Computed values

At the LAK level, the (11-20) surface of germanium monosulfide (GeS) (R3m) (22.6 Å thick film) shows a conduction band minimum below the vacuum level of 3.81 eV. As measured, GeS (Pnma) has an electron affinity of 4.11 eV (photoemission ionisation energy minus band gap).
According to RPBE, In3GaN2As2 (Cmm2) has an electronic density of states near the Fermi level (within about 0.4 eV) of 0.165 states/eV per atom.
At the DFT (PBEsol) level, Ta4As3P (C2) shows an energy relative to the composition-weighted average of TaAs and TaP in their I41md forms of 10.84 meV/atom.
At the PET-MAD-S 1.6+D3(BJ) (machine-learned potential) level, CdZn4SSe4 (Imm2) shows a formation energy from the elements of -0.86 eV/atom.
At the MEAM (force field) level, the (110) surface of B2 PdAl (Pm-3m) (10.9 Å thick film) shows a surface energy per unit area of 1.47 J/m2.
According to DFT (PBE), a neutral oxygen monovacancy (V_O) (next to 1 Ta and 1 Ti) in barium tantalum titanium oxide Ba3TaTi2O9 (P-3m1) (30-site supercell) has an electronic density of states near the Fermi level (within about 0.4 eV) of 0.314 states/eV per atom.
According to r2SCAN+rVV10, antimony replacing molybdenum (Sb_Mo) in tungsten molybdenum selenide WMoSe4 (P-1) (substituted fraction x = 1/4) has a largest atomic spin magnetic moment of 0.335 μB.
According to r2SCAN meta-GGA, the (100) surface of B3Sb2As (Imm2) (7.2 Å thick film) has a ⟨dNN⟩ of 2.107 Å, a slab thickness d between the centres of the outermost atoms of 5.889 Å and a minimum interatomic distance of 2.023 Å.